Computed values

Rb₄Br₃F (Pm-3m, No. 221) by PBEsol => bulk elastic modulus 15 GPa
zinc-blende CdTe (F-43m), at 2 GPa by PBE => computed bandgap 0.76 eV; vs expt.: CdTe (F-43m) at ambient pressure: band gap 1.56 eV (bulk)
A15 V₃Sn by LAK (remark: doubtful: it includes the strain energy of another functional's geometry) => formation energy from the elements -0.01 eV per atom; vs expt.: formation enthalpy -66.9 kJ/mol (cubic, 298 K)
A15 Mo₃Ge by PBEsol => theoretical density 10.12 g/cm³, mean nearest-neighbour (NN) spacing 2.527 Å, unit-cell edge length a 4.908 Å, average Ge-site bond length (12 nearest neighbors) 2.744 Å; vs expt.: density 9.7 g/cm³ (cubic), a = 4.93 Å (cubic)
LaPb₃ (Pm-3m, No. 221), pressurized to 2 GPa by PBE => density of states N(E) averaged over approximately EF ± 0.2 eV 0.676 states/eV per atom
LaB2C2 (P4/mbm) by PBEsol => density of states N(E) averaged over approximately EF ± 0.2 eV 0.197 states/eV per atom, VRH shear modulus G 121.7 GPa, isotropic Young's modulus in the Voigt–Reuss–Hill (VRH) scheme 295.8 GPa, elastic stiffness constant C11 438.1 GPa, elastic stiffness constant C12 179.1 GPa, elastic stiffness constant C13 57.99 GPa
Hf₂Ni (I4/mcm, No. 140) by r2SCAN => density of states N(E) averaged over approximately EF ± 0.2 eV 0.809 states/eV per atom
WSiAs (P4/nmm) by r2SCAN+SOC => density of states N(E) averaged over approximately EF ± 0.2 eV 0.486 states/eV per atom
CaPd₂Si₂ (I4/mmm, No. 139) by PBE => computed bandgap 0.00 eV
LuZnSn (F-43m, No. 216), lattice fixed to that of LuAuSn by r2SCAN => computed bandgap 0.00 eV
Ag₂In₃ (P-3m1, No. 164) by MACE-MPA-0 (machine-learned potential) => bulk elastic modulus 46 GPa
cubic BP by LDA => mh* (harmonic average over directions) 0.286 m0
PbSb2O6 (P-31m), +1% biaxial strain in the (0001) plane by PBEsol => unit-cell edge length a 5.388 Å, c lattice constant 5.303 Å, theoretical density 6.810 g/cm³, mean nearest-neighbour (NN) spacing 2.078 Å, minimum distance from O to its nearest neighbors 2.017 Å, longest O–neighbour distance in the first coordination sphere 2.017 Å; vs expt.: unstrained PbSb2O6 (PbSb2O6 type, P-31m): a = 5.3, c = 5.37 Å
LuIn3 (Pm-3m) by LDA (remark: doubtful) => ⟨vF⟩ 7.143 10⁵ m/s
Sc₂AlN₃ (I4/mmm, No. 139), under uniaxial strain of +4.5% in the [001] direction, other dimensions fixed by PBE0 => computed bandgap 2.19 eV
C54 TiSi2 (Fddd), at 8 GPa by PET-OMAD-S (machine-learned potential) => VRH shear modulus G 114.7 GPa, isotropic Young's modulus in the Voigt–Reuss–Hill (VRH) scheme 282.1 GPa, Poisson's ratio νH in the Hill approximation 0.230, speed of sound (longitudinal, polycrystalline) 8.617 km s⁻¹, transverse wave speed cT in a polycrystalline solid 5.104 km s⁻¹, Debye temperature from elastic wave velocities 714.3 K; vs expt.: TiSi2 (Fddd): longitudinal speed of sound 8.63 km/s (at room temperature, from the elastic constants, on a single crystal), transverse speed of sound 5.34 km/s (at room temperature, from the elastic constants, on a single crystal); TiSi2 (Fddd) at ambient pressure: shear modulus 115 GPa, Young's modulus 264 GPa (293 K), Poisson's ratio 0.24, Debye temperature 727 K (single crystal, from elastic constants, Hill average of Nakamura's measured single-crystal elastic constants)
TaMoC₂ (P-3m1, No. 164) by LDA => bulk elastic modulus 348 GPa
HgAl₂Te₄ (I-4, No. 82) by PBEsol => bulk elastic modulus 30 GPa
MgCu2-type ZrZn₂ by r2SCAN => formation energy from the elements -0.33 eV per atom; vs expt.: formation enthalpy -148 kJ/mol (298 K)
HfSiS4 (I41/amd) by PBEsol => formation energy from the elements -1.06 eV per atom
α-GeTe, pressurized to 3 GPa by PBEsol => atomic volume 24.7 Å³/atom; vs expt.: GeTe (Fm-3m) at ambient pressure: volume 27.16 Å³/atom (diffraction)
Li₂CuSb (F-43m, No. 216), +1% strain applied along the [111] axis by PET-OMat-S (machine-learned potential) => atomic volume 16.0 Å³/atom
gray tin (Sn) by PBE => density of states N(E) averaged over approximately EF ± 0.4 eV 0.099 states/eV per atom
LiRuAl₂ (Fm-3m, No. 225) by PBEsol => theoretical density 5.033 g/cm³, mean nearest-neighbour (NN) spacing 2.589 Å, unit-cell edge length a 5.979 Å, average Al-site bond length (8 nearest neighbors) 2.589 Å
TiOS (P2₁3, No. 198) by PBEsol => computed bandgap 1.26 eV
VWSi₄ (P4/mmm, No. 123) by PBE => formation energy from the elements -0.38 eV per atom
BeZnS2 (R3m), +1% uniaxial strain along [0001] by PBEsol => mean ε_trans -0.227 %
B2 RuAl (Pm-3m, No. 221), pressurized to 6 GPa by PET-OMAD-S (machine-learned potential) => bulk elastic modulus 231 GPa; vs expt.: RuAl (Pm-3m) at ambient pressure: bulk modulus 208 GPa (polycrystal, experimental column of Table 8)
wurtzite CdS (P6₃mc, No. 186), +1% (0001) biaxial strain by PBEsol => E_strain 1.207 meV/atom, average in-plane stress (σxx + σyy)/2 (tensile > 0) 0.942 GPa
AgCuS (Cmcm, No. 63) by PBEsol => atomic volume 17.6 Å³/atom; vs expt.: volume 18.00 Å³/atom (diffraction)
Mo (Im-3m, No. 229) by PBE => atomic volume 15.8 Å³/atom; vs expt.: volume 15.58 Å³/atom (diffraction)
CsCl-type CoAl by PBEsol => atomic volume 11.2 Å³/atom